Simulation summary

Q: What does PBE+D3 give for Ga3In2N5 (R3m) (+1% isotropic strain within the (0001) plane)?
A: The calculated lowest direct band-gap energy E_dir is 0.330 eV.
In the lab, Ga3In2N5 (alloy, P63mc) shows a band gap of 2.05 eV (film, optical transmission).

Task: estimate the MACE-MPA-0 (machine-learned potential) result for Ni6BPb2 (P-62m).
Answer: lowest Γ-point phonon frequency excluding acoustic modes (imaginary reported as negative) 51.86 cm-1

Task: estimate the DFT (PBE) result for RuSr2O2S2 (Imm2).
Answer: lattice parameter along the a axis 3.873 Å, lattice constant b 4.617 Å, c 14.52 Å, ρ 4.765 g/cm^3, mean nearest-neighbour (NN) spacing 2.316 Å and minimum first-shell coordination distance d_min of O 1.937 Å

Task: estimate the DFT (r2SCAN) result for Sr2HfTiO6 (Amm2) (+2.4% uniaxial strain along [100]).
Answer: d_max from Sr to its first coordination shell 2.993 Å and average lateral strain -0.597 %

Task: estimate the DFT (PBEsol) result for PtPdSe4 (P21/c) (+1.6% uniaxial strain along [001]).
Answer: strain-induced change in total energy 2.975 meV/atom and uniaxial normal stress (compression negative) 2.141 GPa

Q: What does DFT (PBE) give for KBiO2 (R-3m) (at 10 GPa)?
A: The calculated lowest direct band-gap energy E_dir is 1.712 eV.

Q: What does PBEsol0 give for a two-dimensional (2D) nanosheet of As6SSe4Te4?
A: The calculated lowest direct band-gap energy E_dir is 2.118 eV.

Q: What does DFT (r2SCAN) give for SnZrO4 (C2) (+0.5% isotropic strain within the (001) plane)?
A: The calculated Eg is 3.26 eV.